DFT results

PET-MAD-S 1.6 (machine-learned potential) gives ordered Mg₀.₅Hg₀.₅S (space group #160) (-2.4% [112̄0] uniaxial strain) a strain energy of 2.033 meV/atom and a uniaxial stress σ (positive in tension) of -1.090 GPa.
SevenNet-0 (machine-learned potential) predicts that SbFeO₂F₂ (space group #15) (biaxially strained by -1% in the (100) plane) has a strain energy of 0.975 meV/atom and a mean in-plane stress σ∥ (positive = tensile) of -1.136 GPa.
DFT-LDA gives Co (space group Fm-3m) a DOS near EF (about ±0.2 eV) of 1.220 states/eV per atom, a ⟨vF⟩ of 3.564 10⁵ m/s, a degree of spin polarisation around EF of -73.71 % and a largest single-site spin moment (m_max) of 1.657 μB. Experiment gives Co (cubic close-packed (fcc), nanocrystalline, Fm-3m) an ordered moment of 1.8 μB (film, 21.6 nm, for Co, 300 K, SQUID magnetometry).
DFT (PBE) predicts that Ta₂NbC₃ (space group #12) (+2.4% [001] uniaxial strain) has a volume per atom of 11.4 A^3/atom.
DFT (PBE) gives La₂CdGa (space group #38) a ΔEf of -0.39 eV/atom.
DFT (r2SCAN) gives Ca₂InVO₆ (space group #123) a DOS near EF (about ±0.2 eV) of 0.072 states/eV per atom.
rev-vdW-DF2 predicts that CdTeMoO₆ (space group #113) has a unit cell dimension a of 5.301 Å, a unit-cell edge length c of 9.057 Å, a theoretical density of 5.637 g/cc and a mean nearest-neighbor separation of 1.880 Å. As measured, it has a = 5.284 Å (tetragonal) and a density of 5.59 g/cm³ (tetragonal, directly measured density).
B3LYP gives zinc oxide (biaxially strained by +1.5% in the (0001) plane) a calculated energy band gap of 2.89 eV. In the lab, unstrained ZnO (P63mc) shows a band gap of 3.2 eV (300 K).
DFT-LDA gives CrMoN2 (space group P-6m2) (remark: not the ground state) a volume per atom of 8.8 A^3/atom.
r²SCAN+rVV10 predicts that LuGa₂AlO₆ (space group #146) (remark: doubtful: it includes the strain energy of another functional's geometry) has a ΔEf of -2.92 eV/atom.
DFT (PBEsol) predicts that Zr₃Nb₂WN₆ (space group #65) has a volume per atom of 11.0 A^3/atom.
DFT (PBE) gives ordered PdNiGe₀.₅Si₁.₅ (space group #6) a unit cell dimension a of 5.482 Å, a b-axis lattice constant of 3.449 Å, a unit-cell edge length c of 5.964 Å, a theoretical density of 7.174 g/cc, a mean nearest-neighbor separation of 2.359 Å and a lattice parameter β (conventional cell) of 90.44 deg.